Computed values

ordered NbGaGe₀.₅Si₀.₅ (space group Cmcm), (010) facet by r2SCAN meta-GGA → work function 4.21 eV
AlO₆Pd₂ (space group Cmmm), (010) facet by r2SCAN meta-GGA → work function 7.25 eV
GaO₂V (space group R-3m), (0001) facet by r2SCAN meta-GGA → work function 4.27 eV
LaNi₄Rh (space group Cmmm), (130) facet by r2SCAN meta-GGA → work function 3.76 eV
Ge₃HoNi (space group Cmmm), (131) facet, NSP calculation by r2SCAN meta-GGA → work function 4.11 eV
B₂TaW₂ (space group P4/mbm), (201) facet by r2SCAN meta-GGA → work function 4.59 eV
CMn₂ (space group Pnnm), (110) facet by r2SCAN meta-GGA → work function 3.90 eV
MnRu3 (space group P63/mmc), (10-13) surface by r2SCAN meta-GGA → work function 4.39 eV
WNiPt (space group C2/c), (001) surface, no spin by r2SCAN meta-GGA → work function 5.22 eV
WCrCo2B2 (space group Pmn21), (120) surface by r2SCAN meta-GGA → work function 4.94 eV
Ru₅Sc₄W (space group P4/m), (501) facet by r2SCAN meta-GGA → work function 3.61 eV
BeIrTi₂ (space group Fm-3m), (110) facet by r2SCAN meta-GGA → work function 4.17 eV
La2Lu3YMoSb2 (space group Amm2), (010) surface by r2SCAN meta-GGA → work function 2.78 eV
GeOsRu₃Si₃ (space group P2₁), (100) facet by r2SCAN meta-GGA → work function 4.71 eV
cuprous phosphide (space group P6₃/mmc), (10-11) facet by r²SCAN+rVV10 → work function 4.82 eV [experiment: Cu3P (P63cm): work function 5.2 eV (photoelectron yield spectroscopy)]
orthorhombic molybdenum monoboride, (130) facet by r2SCAN meta-GGA → work function 4.71 eV
RhRuY₂ (space group Fm-3m), (331) facet by r2SCAN meta-GGA → work function 3.46 eV
HfTaRu2 (space group Fm-3m), (211) surface by r2SCAN meta-GGA → work function 3.90 eV
CoFe₆Mn (space group R-3m), (11-26) facet by r2SCAN meta-GGA → work function 3.99 eV
Co₄Ge₁₀Lu₅ (space group P4/mbm), (100) facet, NSP calculation by r2SCAN meta-GGA → work function 4.17 eV
BRuZr (space group Pmma), (311) facet by DFT (PBEsol) → work function 4.13 eV
LiO₁₀V₄ (space group C2/m), (001) facet by r2SCAN meta-GGA → work function 5.34 eV
FeN₄V₃ (space group P6₃/mmc), (10-10) facet by r2SCAN meta-GGA → work function 4.80 eV
RhSiTi (space group Pnma), (210) facet by r2SCAN meta-GGA → work function 4.64 eV
CTi₃ (space group P-3m1), (0001) facet by DFT (PBEsol) → work function 4.62 eV
B₂Pd₅ (space group C2/c), (11-1) facet by r2SCAN meta-GGA → work function 4.84 eV
Au₄CuTa₅ (space group Cmmm), (010) facet by DFT (PBEsol) → work function 4.82 eV
OTi₃ (space group P6₃/mmc), (10-12) facet by r2SCAN meta-GGA → work function 3.88 eV
CoPt (space group Cmcm), (041) facet by r2SCAN meta-GGA → work function 4.97 eV
Hf₂Sn (space group P6₃/mmc), (10-10) facet by r2SCAN meta-GGA → work function 3.76 eV
Ru₂SnZn (space group Fm-3m), (331) facet by r²SCAN+rVV10 → work function 4.62 eV
BCo₄Ge (space group Pnma), (100) facet by r2SCAN meta-GGA → work function 4.22 eV